Calculated properties

Q: What does DFT-PBEsol give for a neutral Si vacancy (VSi) (4-fold site) in GeSi$_5$N$_8$ [R$\bar{3}$m, #166] (28-atom host supercell, chemical potentials taken from the elemental phases)?
A: The E$_f$ is 10.20 eV.

Q: What does SCC-DFTB (tight binding) give for the (111) Ag surface (7.2 Å slab)?
A: The E$_{surf}$ is 1.11 J/m².
Experiment gives Ag (Fm-3m) a mean surface energy of 1.14 J/m² (crystal-vapour).

Task: estimate the PBEsol+D3(BJ) result for a sheet of As2Sb2SeTe5 [Pm] (1 layer).
Answer: formation energy 0.08 eV/atom

Q: What does DFT-PBE give for the (11-20) surface of GaAl4P5 [R3m] (7.8 Å film)?
A: The mean nearest-neighbour distance is 2.348 Å, the slab thickness d between the centres of the outermost atoms is 6.266 Å and the shortest interatomic distance d$_{min}$ is 2.335 Å.

Task: estimate the hybrid DFT (HSE06) result for MgCdSSe [P3m1, #156].
Answer: calculated largest energy gap near the Fermi level 2.478 eV and calculated energy gap between occupied and unoccupied states 2.478 eV

Q: What does r2SCAN+D3(BJ) give for a two-dimensional (2D) nanosheet of MoSe$_2$ [P2$_1$/m, #11] (1-layer-thick film)?
A: The cleaving energy is 0.41 J/m².

Q: What does DFT-PBE give for the (001) surface of FeB [Cmcm] (4.4 Å film)?
A: The density of states within about 0.2 eV of the Fermi energy is 0.854 states/eV per atom, the spin polarization ratio near the Fermi energy is -49.30 % and the maximum site-projected spin moment is 1.681 μ_B.

Q: What does DFT-PBEsol give for the (001) MnP-type IrSi surface [Pnma, #62] (6.3 Å slab)?
A: The workfunction is 4.97 eV.
Experiment gives IrSi (Pnma) a work function of 5.08 eV (photoemission in UHV).